PET-OMAD-S (machine-learned potential) run on tetragonal Pb4 S5 Zn1 (space group I4, tetragonal) finished: min. optical phonon freq. at Γ (imag. as negative) = -52.50 1/cm
r²SCAN run on trigonal Ge1 In1 P1 (space group P3m1, trigonal), lattice parameters set to AlGeP values finished: conduction-band effective mass = 0.10 m0
HSE run on orthorhombic Ga1 U1 (space group Cmmm, orthorhombic), relaxed from Cmmm (remark: doubtful) finished: V/N = 20.1 Å3/atom; vs observed: Ga1 U1 (Cmcm): volume 21.03 Å³/atom (diffraction)
PET-OMat-S (machine-learned potential) run on cubic Au1 Nb3 (space group Pm-3n, cubic), uniaxially strained by -0.75% along [001] finished: V/N = 18.0 Å3/atom; vs observed: unstrained Au1 Nb3 (Pm-3n): volume 17.56 Å³/atom (diffraction)
mBEEF run on hexagonal Al2 Cd1 Hf1 O6 (space group P-6m2, hexagonal) finished: E_form = -2.31 eV/atom
r²SCAN+D3(BJ) run on C4H4TlI3N2 (space group P-1), +0.75% uniaxial strain along [010] (remark: doubtful) finished: hole effective mass m_h* harmonically averaged over directions = 2.830 m0
HLE17 run on hexagonal ordered Rb₂K₀.₅Na₀.₅Bi (space group P-6m2, hexagonal) (remark: doubtful) finished: hole effective mass m_h* harmonically averaged over directions = 1.547 m0
PET-OMat-S (machine-learned potential) run on orthorhombic Mo6 Nb1 Ta5 (space group Immm, orthorhombic) (remark: without LO-TO splitting) finished: highest optical phonon frequency at Γ = 235 1/cm
r²SCAN+rVV10 run on monoclinic As (arsenic) (space group C2/m, monoclinic) finished: V/N = 21.9 Å3/atom; vs observed: As (R-3m): volume 21.33 Å³/atom (78 K, diffraction)
MACE-MPA-0 (machine-learned potential) run on tetragonal Al4 Co1 Ir2 (space group P4/mmm, tetragonal) finished: c44 = 92.77 GPa, Voigt-Reuss-Hill Poisson ratio ν_VRH = 0.298, longitudinal wave speed c_L in a polycrystal = 5.611 km/s, shear sound speed (polycrystalline) = 3.008 km/s, Debye temperature Θ_D from the average sound velocity = 409.4 K
GGA-PBEsol run on ZnSiSbP (space group I212121) finished: hole effective mass m_h* harmonically averaged over directions = 0.157 m0, arithmetic mean of the Voigt and Reuss shear moduli = 39.43 GPa, VRH-averaged elastic modulus E = 99.67 GPa, Voigt-Reuss-Hill Poisson ratio ν_VRH = 0.264, longitudinal wave speed c_L in a polycrystal = 5.219 km/s
r²SCAN run on monoclinic ordered YTa₀.₅Nb₀.₅O₄ (space group P2, monoclinic) finished: calculated direct band gap = 4.261 eV
r²SCAN+SOC run on orthorhombic Al3 As3 Ga4 Sb4 (space group Imm2, orthorhombic) finished: hole effective mass m_h* harmonically averaged over directions = 0.121 m0
GGA-PBEsol run on orthorhombic Al1 Ga1 Ni3 Ta1 (space group Pmma, orthorhombic) finished: V/N = 12.4 Å3/atom
DFT-LDA run on monoclinic Al7 Ni1 Pt4 Rh2 (space group C2/m, monoclinic) finished: electronic density of states near the Fermi level (within about 0.4 eV) = 0.413 states/eV per atom
MACE-MPA-0 (machine-learned potential) run on trigonal Ge1 O6 Si2 Zn1 (space group P3m1, trigonal) finished: V/N = 10.7 Å3/atom